Simulation summary

DFT-r2SCAN predicts that Ti2N [P4_2/mnm] has a lattice constant a of 4.943 Å and a length of lattice vector c of 3.028 Å. Measurements on it find a = 4.945, c = 3.034 Å (rutile).
DFT-PBEsol predicts that Al/Ta co-substituted Pca2₁ HfO2 (Al on 6.25% of cation sites, Ta on 6.25% of cation sites) (zero stress, one Hf28Al2Ta2O64 special quasirandom structure (SQS)) (remark: not checked against measurements) has an a of 5.230 Å, a cell length b of 4.981 Å and a unit-cell dimension along the c axis of 5.019 Å.
DFT-PBEsol gives ZrP [Fm-3m] a lattice constant a of 5.235 Å. In experiments on it, a = 5.244 Å (α, NaCl type, may contain oxygen).
r2SCAN+rVV10 gives yttrium-doped wurtzite AlN, 8.33% of cation sites, column-ordered along the c direction (unstrained Al44Y4N48 supercell) (remark: not checked against measurements) an a of 3.161 Å and a unit-cell dimension along the c axis of 5.028 Å.
DFT-PBEsol gives rutile TiO2 with 1 Si for Ti in 8 formula units ((101) film clamped to the lattice of RuO2, space group P-1, the ideal rutile cell's axes) (remark: not checked against measurements) a lattice constant a of 4.588 Å, a unit-cell dimension b of 4.466 Å, a length of lattice vector c of 2.920 Å, a volume per f.u. of 29.92 Å³ and a largest deviation of α, β or γ from 90° of 0.3 deg.
DFT-r2SCAN gives Ta [Im-3m] (with an isotropic external pressure maintained at 4 GPa) a lattice constant a of 3.282 Å. Measurements on Ta (cubic, Im-3m) at ambient pressure find a = 3.3 Å.
r2SCAN+rVV10 predicts that Si-substituted wurtzite Al0.75Sc0.25N (cation-site fraction 6.25%) with compensating cation vacancies (cation-site fraction 2.08%) ((0001) thin film under 0% biaxial strain, one quasirandom Al32Sc12Si3N48 supercell) (remark: not checked against measurements) has an a of 3.212 Å and a unit-cell dimension along the c axis of 4.992 Å.
DFT-r2SCAN predicts that L12 Pt3Zr has a lattice constant a of 4.022 Å. When it is measured, a = 3.99 Å (diffraction).
DFT-PBEsol predicts that wurtzite Al0.83Sc0.17N doped with O (12.5% of anion sites), charge-compensated by cation vacancies (4.17% of cation sites) (zero stress, one Al38Sc8N42O6 special quasirandom structure (SQS)) (remark: not checked against measurements) has an a of 3.194 Å and a unit-cell dimension along the c axis of 4.964 Å.
DFT-PBEsol predicts that Hf0.5Zr0.5O2:Cr (Pca2₁, 12.5% cation-site substitution, 3.12% of O sites vacant for charge balance) (zero stress, one Hf14Zr14Cr4O62 special quasirandom structure (SQS)) (remark: not checked against measurements) has an a of 5.225 Å, a cell length b of 5.009 Å and a unit-cell dimension along the c axis of 5.035 Å.
r2SCAN+rVV10 predicts that HfO2:In (Pca2₁, 6.25% cation-site substitution, 1.56% of O sites vacant for charge balance) ((111) thin film under +2% biaxial strain, one quasirandom Hf30In2O63 supercell) (remark: not checked against measurements) has an a of 5.286 Å, a cell length b of 5.069 Å and a unit-cell dimension along the c axis of 5.088 Å.
DFT-PBEsol predicts that Ca/Si co-substituted wurtzite AlN with cation-site fractions of 16.7% Ca and 16.7% Si ((0001) thin film under +2% biaxial strain, one quasirandom Al32Ca8Si8N48 supercell) (remark: not checked against measurements) has an a of 3.251 Å and a unit-cell dimension along the c axis of 5.004 Å.